Task: estimate the PET-OMat-S (machine-learned potential) result for Pt₂Si₂Th (I4/mmm, #139).
Answer: volume 18.1 Å³ per atom

Task: estimate the LDA result for ordered MgS₀.₅Se₀.₅ (P3m1, #156).
Answer: volume 23.6 Å³ per atom

Task: estimate the PET-OMat-S (machine-learned potential) result for Nb₄Ru₈TaTi₃ (P4mm, #99) (at 4 GPa).
Answer: volume 15.3 Å³ per atom

Q: What does PET-MAD-S 1.6 (machine-learned potential) give for AsGa₃Sb₂ (P3m1, #156)?
A: The volume is 26.9 Å³ per atom.

Task: estimate the PBEsol result for AuC₄Cs₄Rh (P3̄m1, #164).
Answer: volume 28.5 Å³ per atom

Task: estimate the PET-OMat-S+D3(BJ) (machine-learned potential) result for Sb₃ScSe₄Te₂ (R3m, #160).
Answer: volume 27.4 Å³ per atom

Q: What does LDA give for tellurium (Te) (Pm3̄m, #221) (at 3 GPa)?
A: The volume is 29.1 Å³ per atom.
Experiment gives Te (P3121) at ambient pressure a volume of 33.94 Å³/atom (diffraction).

Q: What does PBEsol give for eta2-AlCu?
A: The volume is 13.7 Å³ per atom.
In the lab, it shows a volume of 14.03 Å³/atom (diffraction).

Task: estimate the MACE-MPA-0 (machine-learned potential) result for ordered SnS₀.₄Se₀.₆ (C2/m, #12).
Answer: volume 26.7 Å³ per atom

Q: What does PBE give for delta′-dititanium nitride (at 7.5 GPa)?
A: The volume is 12.3 Å³ per atom.
In the lab, Ti2N (I41/amd) at ambient pressure shows a volume of 12.58 Å³/atom (diffraction).

Task: estimate the vdW-DF2 result for Au₇InO₄ (C2/m, #12).
Answer: volume 21.1 Å³ per atom

Q: What does PBE give for CdHgSSe (P3m1, #156)?
A: The volume is 28.3 Å³ per atom.

Q: What does PET-MAD-S 1.6 (machine-learned potential) give for CsKY2Cd2N4 (I-42m) (-0.8% biaxial strain in the (001) plane)?
A: The volume is 23.6 Å³ per atom.

Q: What does PET-OMat-S (machine-learned potential) give for S₂SeTeZn₄ (P3m1, #156) (ordered P3m1 structure with 20% unlike-atom pairs)?
A: The volume is 23.3 Å³ per atom.

Task: estimate the PET-OMAD-S (machine-learned potential) result for Ge5C7 (Cm) (-0.75% biaxial strain in the (010) plane).
Answer: volume 12.2 Å³ per atom

Task: estimate the PBEsol result for alpha-tungsten trioxide (P4/nmm, #129) (uniaxial strain ε = +1% along [110]).
Answer: volume 14.0 Å³ per atom
When unstrained WO3 (P4/nmm) is measured, the volume is 13.83 Å³/atom (diffraction).